DFT-PBEsol predicts that ordered Mg0.125Hg0.125Zn0.75Se0.125S0.125Te0.75 (space group Cm) has a formation energy from the elements of -0.49 eV/atom.
SCAN predicts that Cu2MnSiS4 (space group I-42m) (remark: doubtful: it includes the strain energy of another functional's geometry) has a formation energy from the elements of -0.71 eV/atom.
DFT-r2SCAN predicts that Mg2Y3 (space group P4/mmm) has a formation energy from the elements of -0.09 eV/atom.
DFT-HSE06 predicts that Pt8Sb (space group I4/mmm) (remark: doubtful: it includes the strain energy of another functional's geometry) has a formation energy from the elements of -0.17 eV/atom.
r²SCAN+rVV10 gives Ta3ReSe8 (space group Imm2) a formation energy from the elements of -0.82 eV/atom.
DFT-PBEsol gives Sn3GeRuP4 (space group P1) a formation energy from the elements of -0.17 eV/atom.
BEEF-vdW gives Ti5VRh6 (space group Immm) (remark: doubtful: it includes the strain energy of another functional's geometry) a formation energy from the elements of -0.69 eV/atom.
DFT-PBEsol predicts that Ti2Ge (space group P4/nmm) has a formation energy from the elements of -0.66 eV/atom.
DFT-r2SCAN gives Ru3CuAl2 (space group P-3m1) a formation energy from the elements of -0.31 eV/atom.
DFT (LDA) predicts that Pd3Te4 (space group Fd-3m) has a formation energy from the elements of -0.33 eV/atom.
SCAN+rVV10 gives In2Al3Sb5 (space group Imm2) (remark: doubtful: it includes the strain energy of another functional's geometry) a formation energy from the elements of -0.16 eV/atom.
r²SCAN+rVV10 gives ordered Cd0.6Zn0.4S0.4Te0.6 (space group Imm2) (remark: doubtful: it includes the strain energy of another functional's geometry) a formation energy from the elements of -0.63 eV/atom.
BEEF-vdW gives Ga2AlBAs4 (space group R3m) (remark: doubtful: it includes the strain energy of another functional's geometry) a formation energy from the elements of -0.13 eV/atom.
DFT-HSE06 gives Ni3RhAl8 (space group Pm-3m) (remark: doubtful: it includes the strain energy of another functional's geometry) a formation energy from the elements of -0.56 eV/atom.
DFT (LDA) gives KZrF5 (space group Immm) (remark: doubtful: it includes the strain energy of another functional's geometry) a formation energy from the elements of -3.66 eV/atom.
MACE-MPA-0 (machine-learned potential) predicts that MgCd4ZnTe6 (space group P3m1) has a formation energy from the elements of -0.55 eV/atom.
rMS-RPBEl predicts that CaSn4Se6 (space group Cmm2) (remark: doubtful: it includes the strain energy of another functional's geometry) has a formation energy from the elements of -0.53 eV/atom.
DFT-PBEsol predicts that LaY3AgAu (space group I4/mmm) has a formation energy from the elements of -0.39 eV/atom.
optPBE-vdW predicts that TlCu3Se2 (space group C2/m) (remark: doubtful: it includes the strain energy of another functional's geometry) has a formation energy from the elements of -0.19 eV/atom.
DFT-r2SCAN predicts that Zr4GaC2P (space group P-6m2) has a formation energy from the elements of -1.06 eV/atom.
r²SCAN+rVV10 gives a sheet of GeS (space group P63mc) (1 layer) a formation energy from the elements of -0.18 eV/atom.
Measurements on LaMnO3 (Pnma) find a formation enthalpy of -1425 kJ/mol (298.15 K, experimental standard enthalpy). DFT-r2SCAN gives rhombohedral perovskite lanthanum manganese oxide a formation energy from the elements of -3.02 eV/atom.
MS0 gives Ga5Sb3Se3 (space group Pmm2) (remark: doubtful: it includes the strain energy of another functional's geometry) a formation energy from the elements of -0.31 eV/atom.
DFT-PBEsol predicts that CuClI (space group P-1) has a formation energy from the elements of -0.44 eV/atom.